r2SCAN meta-GGA run on LaY₂AlO₆ (Pmn2₁) finished: mass density = 5.246 g/cm³, average nearest-neighbour interatomic distance = 1.985 Å, unit-cell parameter a = 8.924 Å, cell length b = 5.584 Å, length of lattice vector c = 5.586 Å, average nearest-neighbor distance at the 6-coordinate Y site = 2.308 Å
r2SCAN+D3(BJ) run on GeC (P6₃/mmc) finished: mass density = 6.793 g/cm³, average nearest-neighbour interatomic distance = 2.180 Å, unit-cell parameter a = 3.043 Å, length of lattice vector c = 5.162 Å, shortest interatomic distance involving Ge = 2.180 Å
DFT (PBE) run on BaCu₂O₂ (I4₁/amd) finished: mass density = 5.796 g/cm³, average nearest-neighbour interatomic distance = 2.007 Å, unit-cell parameter a = 5.806 Å, length of lattice vector c = 10.08 Å, average nearest-neighbor distance at the 6-coordinate Ba site = 2.813 Å [measured: a = 5.722, c = 10.064 Å (diffraction)]
DFT (PBEsol) run on periclase (MgO) finished: mass density = 3.571 g/cm³, average nearest-neighbour interatomic distance = 2.108 Å, unit-cell parameter a = 4.216 Å, average nearest-neighbor distance at the 6-coordinate Mg site = 2.108 Å [measured: density 3.6 g/cm³ (periclase, specific gravity), a = 4.2 Å (fcc)]
PBE+D3(BJ) run on AuInAsCl (P3m1) finished: mass density = 6.019 g/cm³, average nearest-neighbour interatomic distance = 2.613 Å, unit-cell parameter a = 4.319 Å, length of lattice vector c = 7.208 Å, average nearest-neighbor distance at the 3-coordinate Cl site = 2.788 Å
DFT (PBEsol) run on Ru₃Cu (P6̄m2) finished: mass density = 11.67 g/cm³, average nearest-neighbour interatomic distance = 2.601 Å, unit-cell parameter a = 2.671 Å, length of lattice vector c = 8.449 Å, average nearest-neighbor distance at the 12-coordinate Ru site = 2.638 Å
DFT (PBE) run on FeSi-type MnSi, -1% isotropic strain within the (001) plane finished: mass density = 6.023 g/cm³, average nearest-neighbour interatomic distance = 2.278 Å, shortest Mn nearest-neighbour distance = 2.278 Å, maximum first-shell bond length around manganese = 2.784 Å, strain perpendicular to the (001) plane = 0.600 % [measured: unstrained MnSi (P213): density 5.9 g/cm³ (288 K)]
DFT (PBE) run on YLuAl₂O₆ (I4̄2m) finished: mass density = 6.729 g/cm³, average nearest-neighbour interatomic distance = 1.973 Å, unit-cell parameter a = 5.236 Å, length of lattice vector c = 7.450 Å, average nearest-neighbor distance at the 12-coordinate Y site = 2.639 Å
DFT (PBEsol) run on Cd4SSe3 (P4/mmm) finished: mass density = 6.917 g/cm³, average nearest-neighbour interatomic distance = 2.740 Å, unit-cell parameter a = 3.935 Å, length of lattice vector c = 11.14 Å, average nearest-neighbor distance at the 6-coordinate Cd site = 2.784 Å
DFT (PBEsol) run on SrZrPt₄ (F4̄3m), +0.75% isotropic strain within the (110) plane finished: mass density = 14.51 g/cm³, average nearest-neighbour interatomic distance = 2.815 Å, shortest Pt nearest-neighbour distance = 2.659 Å, maximum first-shell bond length around platinum = 2.707 Å, strain perpendicular to the (110) plane = -0.805 %
DFT (PBEsol) run on AlFe₂Si (Fm3̄m) finished: mass density = 6.471 g/cm³, average nearest-neighbour interatomic distance = 2.404 Å, unit-cell parameter a = 5.552 Å, average nearest-neighbor distance at the 8-coordinate Al site = 2.404 Å
DFT (PBE) run on Sc₄GaN₅ (I4/mmm) finished: mass density = 4.714 g/cm³, average nearest-neighbour interatomic distance = 2.201 Å, unit-cell parameter a = 3.176 Å, length of lattice vector c = 22.32 Å, average nearest-neighbor distance at the 6-coordinate Ga site = 2.223 Å
DFT (PBEsol) run on Zn3S2Se (I-4m2) finished: mass density = 4.650 g/cm³, average nearest-neighbour interatomic distance = 2.344 Å, unit-cell parameter a = 3.853 Å, length of lattice vector c = 16.32 Å, average nearest-neighbor distance at the 4-coordinate Zn site = 2.359 Å
DFT (PBE) run on TiNbN2 (I41/amd) finished: mass density = 6.875 g/cm³, average nearest-neighbour interatomic distance = 2.138 Å, unit-cell parameter a = 4.337 Å, length of lattice vector c = 8.669 Å, shortest interatomic distance involving Nb = 2.169 Å
DFT (PBE) run on NbTiV₂O₈ (Pm) finished: mass density = 4.734 g/cm³, average nearest-neighbour interatomic distance = 1.932 Å, unit-cell parameter a = 4.665 Å, cell length b = 2.975 Å, length of lattice vector c = 9.370 Å, β (conventional cell) = 90.97 deg
DFT (PBEsol) run on TiO2 (Fd-3m) finished: mass density = 1.822 g/cm³, average nearest-neighbour interatomic distance = 1.808 Å, unit-cell parameter a = 8.350 Å, average nearest-neighbor distance at the 4-coordinate Ti site = 1.808 Å [measured: TiO2 (α): density 4.14 g/cm³]